Simulation summary

compound & space group & method & result & experiment \\
\hline
BaMn3Ge2 & P63/mmc & DFT (r2SCAN) & plasma frequency 2.87 eV; rms Fermi velocity 4.62 ×10⁵ m/s; resistivity times mean free path 29.7 ×10⁻¹⁶ Ω m²; lowest plasma frequency 2.83 eV; highest plasma frequency 2.93 eV; resistivity times mean free path along best axis 28.5 ×10⁻¹⁶ Ω m² & - \\
ZnGa4Sn & C2/m & DFT (r2SCAN) & permittivity at 633 nm (ε1) -37; permittivity at 633 nm (ε2) 32 & - \\
monoclinic Ta5Cr & C2/m & DFT (r2SCAN) & states at the Fermi level 1.10 per eV per atom & - \\
monoclinic Au8In3Ga2 & C2/m & DFT (r2SCAN) & electrons per atom (filled shells, Ga 4s) 1.4; band centre from the Fermi level (filled shells, Ga 4s) -6.65 eV; electrons per atom (filled shells, Ga 4p) 2.3; band centre from the Fermi level (filled shells, Ga 4p) -4.01 eV & - \\
orthorhombic MgB2O4 & Pbcn & hybrid DFT (HSE06) & computed least direct gap 7.34 eV; computed band gap with spin-orbit coupling 7.04 eV & - \\
orthorhombic Rb3Fe2Se4 & Pnma & r2SCAN+rVV10 & largest spin moment within a sphere 3.47 μB; best other order less best altermagnet -5.7 meV per magnetic atom & - \\
tetragonal Rb3Ca2H7 & I4/mmm & DFT (r2SCAN) & energy of formation -0.46 eV per atom & - \\
monoclinic Ca3Co2O6 & C2/c & r2SCAN+U & shear modulus 74.8 GPa; Young's modulus 187 GPa; Poisson ratio 0.25; density 4.50 g/cm³; hydrostatic bulk modulus 124 GPa; universal anisotropy index 0.50 & Ca3Co2O6 (R-3c): bulk modulus 154 GPa (powder, 295 K, synchrotron XRD in a diamond anvil cell to 32 GPa) \\
monoclinic PbBiS2Br & P21/m & hybrid DFT (HSE06) & computed band gap 1.88 eV & - \\
BaMg3Ag & P63/mmc & DFT (r2SCAN) & energy of formation -0.06 eV per atom & - \\
tetragonal NbPd5Al & P4/mmm & DFT (r2SCAN) & plasma frequency 3.07 eV; rms Fermi velocity 4.74 ×10⁵ m/s; resistivity times mean free path 30.0 ×10⁻¹⁶ Ω m²; lowest plasma frequency 1.58 eV; highest plasma frequency 3.59 eV; resistivity times mean free path along best axis 21.7 ×10⁻¹⁶ Ω m² & - \\
monoclinic Cs2MgBr4 & P21/m & r2SCAN+rVV10 shifted to the HSE06 gap & refractive index at long wavelengths 1.68; electronic permittivity 2.83; refractive index at 589 nm 1.71; birefringence at long wavelengths 0.011; birefringence at 589 nm 0.012; Abbe number 38 & - \\